Calculated properties

[MACE-MPA-0 (machine-learned potential)] Pd₅InAs (P4/mmm) (remark: without LO-TO splitting): maximum zone-center phonon frequency (no LO-TO splitting) = 212 cm^-1
[DFT-PBEsol] TiGeO₄ (Cmmm), with the lattice vectors of HfGeO₄ (remark: without LO-TO splitting): maximum zone-center phonon frequency (no LO-TO splitting) = 690 cm^-1
[DFT-PBEsol] NaScTe₂ (P3̄m1) (remark: without LO-TO splitting): maximum zone-center phonon frequency (no LO-TO splitting) = 255 cm^-1
[DFT-PBEsol] SnPb₄S₄Se (R3̄m) (remark: without LO-TO splitting): maximum zone-center phonon frequency (no LO-TO splitting) = 228 cm^-1
[PET-MAD-S 1.6 (machine-learned potential)] monoclinic Cu2GeS3 (Cc) (remark: without LO-TO splitting): maximum zone-center phonon frequency (no LO-TO splitting) = 387 cm^-1
[r2SCAN+rVV10] Pb₂TeBr₂ (R3̄m) (remark: without LO-TO splitting): maximum zone-center phonon frequency (no LO-TO splitting) = 133 cm^-1
[PET-OMAD-S (machine-learned potential)] HgCu₂SiSe₄ (I4̄2m) (remark: without LO-TO splitting): maximum zone-center phonon frequency (no LO-TO splitting) = 401 cm^-1
[DFT-PBEsol] SnNiF₆ (R3̄) (remark: without LO-TO splitting): maximum zone-center phonon frequency (no LO-TO splitting) = 575 cm^-1
[DFT-HSE06] Bi₄PtPd₃Sc₄ (P4̄3m) (remark: without LO-TO splitting): maximum zone-center phonon frequency (no LO-TO splitting) = 223 cm^-1
[DFT-r2SCAN] In₃AsS₂ (Immm) (remark: without LO-TO splitting): maximum zone-center phonon frequency (no LO-TO splitting) = 212 cm^-1
[MACE-MPA-0 (machine-learned potential)] cinnabar-type HgTe, shear strain of +2.4% between the [112̄0] and [0001] directions (remark: without LO-TO splitting): maximum zone-center phonon frequency (no LO-TO splitting) = 167 cm^-1; vs measured: HgTe (zinc blende, F-43m): highest zone-centre phonon 116 cm⁻¹ (film, 1.5 K, resonant Raman scattering)
[DFT-PBEsol] MoTa₇ (P4/mmm) (remark: without LO-TO splitting): maximum zone-center phonon frequency (no LO-TO splitting) = 202 cm^-1
[PET-OMat-S (machine-learned potential)] Rh5Sb3 (Cmmm) (remark: without LO-TO splitting): maximum zone-center phonon frequency (no LO-TO splitting) = 232 cm^-1
[PET-OMat-S (machine-learned potential)] CaSc2Pt3 (P4/mmm) (remark: without LO-TO splitting): maximum zone-center phonon frequency (no LO-TO splitting) = 255 cm^-1
[DFT-PBEsol] Ga₆PAs₃Sb₂ (P3m1) (remark: without LO-TO splitting): maximum zone-center phonon frequency (no LO-TO splitting) = 342 cm^-1
[PET-OMAD-S (machine-learned potential)] Zn₄OTe₃ (P4̄3m) (remark: without LO-TO splitting): maximum zone-center phonon frequency (no LO-TO splitting) = 342 cm^-1